crystal; space group; system; functional; result; observed
rock salt potassium chloride; -; -; GW (G0W0@PBEsol); calculated minimum vertical band gap 8.113 eV; band gap = 8.5 eV (rock-salt, approximate)
MoN2Ta; P-6m2; -; PBEsol; wavenumber of the lowest-lying optical phonon at the Brillouin zone centre (negative if imaginary) 117.7 1/cm; -
C2HfSi; R3m; -; PET-OMat-S (machine-learned potential); E_f -0.03 eV per atom; -
CuS2Sc; P3m1; -; PET-OMAD-S (machine-learned potential); bulk modulus B0 92 GPa; -
zinc blende cadmium telluride; F-43m; -; SCAN; calculated band gap 1.01 eV; band gap = 1.43 eV (zincblende, 298 K)
antifluorite lithium selenide; -; +1% (111) biaxial strain; PET-OMat-S (machine-learned potential); volume per atom 18.3 Å³/atom; unstrained Li2Se (Fm-3m): volume = 18.05 Å³/atom (diffraction)
Zr2CN; P4/mmm; -; PET-OMAD-S (machine-learned potential); bulk modulus B0 231 GPa; -
rutile GeO2; P42/mnm; +1% biaxial strain in the (001) plane; PBEsol; lattice strain perpendicular to the (001) planes -0.597 %; -
alpha-MgH2; P42/mnm; -; WC; volume per atom 10.0 Å³/atom; volume = 10.27 Å³/atom (diffraction)
cubic barium fluoride; -; -; GW (G0W0@PBE); calculated band gap 9.64 eV; band gap = 10.6 eV (probably a direct gap, at 298 K, by two-photon absorption)
beta-silicon carbide; -; +2% (110) biaxial strain; LDA; reciprocal of the direction-averaged inverse hole effective mass 0.505 m0; unstrained SiC (3C, F-43m): hole mass = 0.45 m_e
HfMo3N4; P-6m2; -; PBEsol; "C33 543.5 GPa; C44 103.0 GPa; νH 0.322; longitudinal wave velocity of the polycrystalline aggregate 6.985 km s⁻¹; transverse wave speed cT in a polycrystalline solid 3.582 km s⁻¹; θD from elastic constants 550.5 K"; -
D022 vanadium trialuminide; -; under uniaxial strain of -0.8% in the [110] direction; MACE-MPA-0 (machine-learned potential); volume per atom 14.1 Å³/atom; -
H4K3Rb; Pm-3m; -; PBEsol; volume per atom 23.1 Å³/atom; -
B1 quicklime; -; -; GLLB-SC; CBM effective mass 0.63 m0; CaO (phase not stated): electron mass = 0.68 m_e (700 to 800 K, polaron, Hall mobility)
rutile tin dioxide; -; -1% (001) biaxial strain; MACE-MPA-0+D3(BJ) (machine-learned potential); wavenumber of the lowest-lying optical phonon at the Brillouin zone centre (negative if imaginary) 87.76 1/cm; -